V3CrFe10 [Amm2]
functional: r2SCAN
remark: doubtful
volume per atom: 11.9 Å3/atom

Al5P2Sb3 [R3m]
functional: PBEsol
volume per atom: 25.5 Å3/atom

ScAu8Ga2 [P-1]
functional: MACE-MPA-0 (machine-learned potential)
volume per atom: 17.9 Å3/atom

W2Cr3V3 [R-3m]
functional: PBEsol
volume per atom: 13.1 Å3/atom

InRu2Ta [Fm-3m]
functional: PET-OMAD-S (machine-learned potential)
volume per atom: 15.6 Å3/atom

Sr2P [Fd-3m]
functional: PBEsol
volume per atom: 40.2 Å3/atom

CsKTe [P4/nmm]
functional: HSE06
volume per atom: 48.1 Å3/atom

Bi2InY [P4/mmm]
functional: PBEsol
volume per atom: 27.9 Å3/atom

MgCu2Au [F222]
functional: r2SCAN
volume per atom: 14.4 Å3/atom

Al4In4As5PSb2 [P1]
functional: SevenNet-l3i5+D3(BJ) (machine-learned potential)
volume per atom: 26.6 Å3/atom

IrGeSe [P21]
functional: r2SCAN
volume per atom: 18.0 Å3/atom

Bi5SbS2Te7 [Cm]
functional: rVV10
volume per atom: 33.9 Å3/atom

Pt6CoAl2 [Fmmm]
functional: r2SCAN
volume per atom: 14.4 Å3/atom

AlCu2AuMg4 [C2/m]
functional: PET-OMat-S (machine-learned potential)
remark: doubtful
volume per atom: 17.0 Å3/atom

Ni2Sc3Mg [P4/mmm]
functional: PBEsol
volume per atom: 17.8 Å3/atom

hcp Cu [P63/mmc]
functional: EAM (force field)
volume per atom: 11.8 Å3/atom
experiment: Cu (Fm-3m): volume 11.81 Å³/atom (diffraction)

PdHfSb [Pnma]
functional: r2SCAN
volume per atom: 19.3 Å3/atom

In2Zn5Te4Se4 [C2]
functional: PBEsol
volume per atom: 27.3 Å3/atom

Cu4PdSc [F-43m]
functional: PET-OMat-S (machine-learned potential)
volume per atom: 13.8 Å3/atom

BaSbSe2F [P21/c]
functional: r2SCAN+D3(BJ)
volume per atom: 27.5 Å3/atom
experiment: BaSbSe2F (P-1): volume 26.88 Å³/atom (293 K, diffraction)

SrMgAu5 [I-4m2]
functional: PET-OMAD-S (machine-learned potential)
volume per atom: 19.5 Å3/atom

CrK3H6 [Fm-3m]
functional: MACE-MPA-0 (machine-learned potential)
volume per atom: 15.1 Å3/atom

AuCu4Zn4 [I4/mmm]
functional: PBEsol
volume per atom: 12.9 Å3/atom

Au4HfSc [P4/mmm]
functional: PBEsol
volume per atom: 17.9 Å3/atom